Simulation summary

PBEsol with the coupling to phonons run on SrIr2Si2 in I4/mmm finished: Sommerfeld constant γ = 3.87 mJ/(mol K²)
r2SCAN, static, by perturbation theory run on SnPO3F in R3 finished: zero-frequency second-order non-linear optical coefficient d of the powder = 1.79 pm/V, maximum static nonlinear optical coefficient d over all directions for parallel polarisations = 2.45 pm/V
r²SCAN run on RaWO4 in I4_1/amd finished: atomic volume = 20.5 A^3/atom
G0W0 from r2SCAN (with r2SCAN's spin-orbit coupling added) run on KTl(SeH)2 in I4/m finished: calculated direct bandgap Eg,dir (G0W0 with SOC) = 3.01 eV, calculated difference between the direct and fundamental band gaps (G0W0+SOC) = 0.00 eV
Boltzmann equation in PET-MAD, on a structure that the potential relaxed and DFT didn't run on Rb2Al2B2O7 in P321, temperature: 300 finished: Tr(κL)/3 at room temperature (BTE, ML interatomic potential) = 0.99 W/m-K, lattice contribution to the thermal conductivity at room temperature, maximum over all directions (Boltzmann transport, machine-learnt potential) = 1.11 W/m-K, lowest directional lattice thermal conductivity at room temperature from the Boltzmann transport equation with a machine-learning interatomic potential = 0.75 W/m-K, ratio of κL along the most conductive direction to that along the least conductive at room temperature (Boltzmann transport, ML interatomic potential) = 1.49, Tr(κL)/3 of the isotope-pure crystal at room temperature from the phonon Boltzmann equation with an ML interatomic potential = 1.00 W/m-K, mean relative phonon linewidth at room temperature (BTE, machine-learning potential) = 7.9 %
phonons alone in r2SCAN, at 300 K run on Ca2Pd3Ge in R-3m finished: mean free path of conduction electrons at room temperature with the r2SCAN meta-GGA = 16.3 nm
r²SCAN run on ScReB2 in Pnma finished: αV/3 at room temperature (r2SCAN, full QHA) = 5.7 ×10⁻⁶ K⁻¹, degree of cancellation of the positive thermal expansivity contribution by negative-γ phonon modes at room temperature (r2SCAN meta-GGA) = 0.0 %
r²SCAN run on Li2MoO4 in I-4 finished: atomic volume = 13.3 A^3/atom; vs experiment: Li2MoO4 (R-3): volume = 13.49 Å³/atom (150 K, diffraction)
r2SCAN+rVV10 run on Y7Ru2Rh4Cl2 in I4/mmm finished: plasma frequency spread Δωp (max − min) = 3.78 eV
r²SCAN run on CsNaSe in P6_3/mmc finished: formation energy from the elements = -1.25 eV atom⁻¹
phonons alone in r2SCAN, at 300 K run on Th2PoTe in Fm-3m finished: mean free path of conduction electrons at room temperature with the r2SCAN meta-GGA = 26.5 nm
phonons alone in r2SCAN, at 300 K run on Li2PtP in P3m1 finished: mean free path of conduction electrons at room temperature with the r2SCAN meta-GGA = 6.4 nm
r²SCAN run on Na2CaGeO4 in P213 finished: optical dielectric constant = 2.83, wavenumber of the softest optical phonon = -94 cm-1, highest optical phonon frequency for q → 0 including the nonanalytic term = 867 cm-1
r2SCAN, from the optical spectrum run on Li3Pb4 in P4/mmm finished: plasma frequency ωp of the free electrons = 9.05 eV
r2SCAN+rVV10 run on Au3OI in R3m finished: net spin moment = 0.00 μ_B/atom
r²SCAN run on Nd3Gd(BO3)4 in P1 finished: formation energy from the elements = -3.29 eV atom⁻¹